DFT results

[GGA-PBEsol] RuNi4Al5(110) surface (P4/m, tetragonal), film 13.6 angstroms in thickness: mean nearest-neighbour (NN) spacing = 2.444 Å, distance between the top and bottom atomic planes of the slab = 12.46 Å, separation of the closest pair of atoms = 2.350 Å
[GGA-PBEsol] In3Al2N2P3(100) surface (Imm2, orthorhombic), film 7.5 angstroms in thickness: theoretical bandgap energy = 0.60 eV
[vdW-DF-C09] La2Bi2O4IBr3 (I4mm, tetragonal) (remark: doubtful: it includes the strain energy of another functional's geometry): formation energy = -2.32 eV atom⁻¹
[GGA-PBEsol] Hf3ZrRu4 (Pmmm, orthorhombic), neutral H in an interstitial position, 32-atom supercell, referenced to the pure elements: E_form = 0.18 eV
[r²SCAN] AgIn5Te8 (P-42m, tetragonal): a-axis length = 6.286 Å, length of lattice vector c = 12.76 Å [experimental value: a = 6.212, c = 12.456 Å (polycrystal, powder X-ray diffraction)]
[HSE06] NiB4(11-20) surface (R-3m, rhombohedral), film 7.2 angstroms in thickness: N(E) within ~0.2 eV of E_F = 0.112 states/eV per atom
[TASK] MgLu2TiO6 (P21/c, monoclinic), neutral vacancy on the Ti sublattice, 40-atom supercell: net μ_spin per cell = 4 Bohr magnetons, largest single-site spin moment (m_max) = 0.603 Bohr magnetons
[SOGGA] MnTa2F12 (P-1): largest single-site spin moment (m_max) = 4.563 Bohr magnetons
[r²SCAN] WPt12 (Im-3, cubic), neutral C in an interstitial position, supercell size: 26 atoms, chemical potential limit: W-rich: E_form = 1.90 eV
[HSE06] NiAl2(100) surface (Immm, orthorhombic), film 6.2 angstroms in thickness: theoretical bandgap energy = 0.00 eV
[GGA-PBEsol] rock-salt CaO (Fm-3m), Sc substituting for Ca, 1 in 16 (remark: doubtful): energy of substitution = 0.40 eV
[HSE06] SrAl (Cmcm, orthorhombic), substitutional Sn impurity at the Al site (4-fold site), substituted fraction x = 1/16: N(E) within ~0.4 eV of E_F = 0.606 states/eV per atom
[r²SCAN] Au5Ag4Ge(101) surface (P4/mmm, tetragonal), film 5.7 angstroms in thickness: mean nearest-neighbour (NN) spacing = 2.773 Å, distance between the top and bottom atomic planes of the slab = 5.714 Å, separation of the closest pair of atoms = 2.646 Å
[vdW-DF] Ba2ZnAl2(010) surface (Immm, orthorhombic), film 10.3 angstroms in thickness: theoretical bandgap energy = 0.00 eV
[mBEEF] Sb2SnSe5 (P1, triclinic): theoretical widest gap in the density of states around E_F = 1.704 eV, theoretical E_gap (HOMO-LUMO) = 1.704 eV
[PBEsol+SOC] HfFe4Ge6(001) surface (I-42m, tetragonal), film 4.3 angstroms in thickness: largest single-site spin moment (m_max) = 2.401 Bohr magnetons, largest orbital moment magnitude on any atom = 0.089 Bohr magnetons